Computed values

Task: estimate the PBEsol result for tetragonal Al$_{2}$GaInP$_{4}$ (space group P$\bar{4}$2m, No. 111).
Answer: mass density 3.499 g/cm3, average nearest-neighbor distance ⟨d$_{NN}$⟩ 2.392 Å, lattice parameter a 5.571 Å, lattice parameter c 5.542 Å and average distance from the P site to its 4 nearest neighbors 2.409 Å

Task: estimate the r2SCAN result for cubic YP$_{6}$ (space group Pm$\bar{3}$m, No. 221).
Answer: mass density 2.554 g/cm3, average nearest-neighbor distance ⟨d$_{NN}$⟩ 2.321 Å, lattice parameter a 5.632 Å and average distance from the P site to its 5 nearest neighbors 2.446 Å

Task: estimate the PBEsol result for trigonal MoTiN (space group P3m1, No. 156).
Answer: mass density 7.312 g/cm3, average nearest-neighbor distance ⟨d$_{NN}$⟩ 2.065 Å, lattice parameter a 2.992 Å, lattice parameter c 4.622 Å and average distance from the Mo site to its 3 nearest neighbors 2.096 Å

In experiments on BaCl2 (Fm-3m), a = 7.34 Å (fluorite). In experiments on BaCl2 (α, Pnma), the density is 3.86 g/cm³.
Task: estimate the PBEsol result for cubic BaCl2 (space group Fm-3m).
Answer: mass density 3.636 g/cm3, average nearest-neighbor distance ⟨d$_{NN}$⟩ 3.137 Å, lattice parameter a 7.246 Å and average distance from the Cl site to its 4 nearest neighbors 3.137 Å

When SrAl2Ge2 (P-3m1) is measured, a = 4.216, c = 7.443 Å (trigonal CaAl2Si2-type, single crystal, 200 K, single-crystal X-ray diffraction).
Q: What does PBEsol give for SrAl2Ge2 (space group P-3m1)?
A: The mass density is 4.201 g/cm3, the average nearest-neighbor distance ⟨d$_{NN}$⟩ is 2.671 Å, the lattice parameter a is 4.214 Å, the lattice parameter c is 7.371 Å and the average distance from the Ge site to its 4 nearest neighbors is 2.570 Å.

Task: estimate the PBEsol result for half-Heusler ScPdSb (space group F-43m).
Answer: mass density 7.276 g/cm3, average nearest-neighbor distance ⟨d$_{NN}$⟩ 2.725 Å, lattice parameter a 6.294 Å and average distance from the Pd site to its 8 nearest neighbors 2.725 Å

Experiment gives MgRh2O4 (Fd-3m) a = 8.53 Å (spinel).
Q: What does PBEsol give for spinel MgRh2O4 (space group Fd-3m)?
A: The mass density is 6.308 g/cm3, the average nearest-neighbor distance ⟨d$_{NN}$⟩ is 2.016 Å, the lattice parameter a is 8.524 Å and the average distance from the Rh site to its 6 nearest neighbors is 2.043 Å.

Q: What does PBEsol give for trigonal AuPt$_{2}$Sc$_{3}$ (space group P$\bar{3}$m1, No. 164)?
A: The mass density is 11.20 g/cm3, the average nearest-neighbor distance ⟨d$_{NN}$⟩ is 2.816 Å, the lattice parameter a is 4.649 Å, the lattice parameter c is 5.722 Å, the average distance from Au to its 8 nearest neighbors is 2.861 Å and the average distance from Pt to its 8 nearest neighbors is 2.847 Å.

In the lab, unstrained BaS (Fm-3m) shows a density of 4.25 g/cm³.
Task: estimate the PBEsol result for NaCl-type barium monosulfide ((001) in-plane biaxial strain of -1%).
Answer: mass density 4.487 g/cm3, average nearest-neighbor distance ⟨d$_{NN}$⟩ 3.139 Å, d$_{min}$(S–first shell) 3.139 Å, longest S bond length in the first coordination shell 3.181 Å and strain perpendicular to the (001) plane 0.323 %

Q: What does r2SCAN give for hexagonal TaC$_{2}$ (space group P6/mmm, No. 191)?
A: The mass density is 12.42 g/cm3, the average nearest-neighbor distance ⟨d$_{NN}$⟩ is 2.047 Å, the lattice parameter a is 3.237 Å, the lattice parameter c is 3.020 Å and the average distance from the C site to its 3 nearest neighbors is 1.869 Å.

Task: estimate the PBEsol result for hexagonal Pt$_{5}$Y (space group P6/mmm, No. 191).
Answer: mass density 16.62 g/cm3, average nearest-neighbor distance ⟨d$_{NN}$⟩ 2.720 Å, lattice parameter a 5.277 Å, lattice parameter c 4.410 Å and average distance from the Y site to its 18 nearest neighbors 3.308 Å

When TiPbS3 (tetragonal) is measured, the density is 5.6 g/cm³ (experimental density).
Q: What does r2SCAN give for tetragonal TiPbS$_{3}$ (space group P4mm, No. 99)?
A: The mass density is 4.765 g/cm3, the average nearest-neighbor distance ⟨d$_{NN}$⟩ is 2.405 Å, the lattice parameter a is 4.665 Å, the lattice parameter c is 5.625 Å and the average distance from the S site to its first coordination shell is 2.380 Å.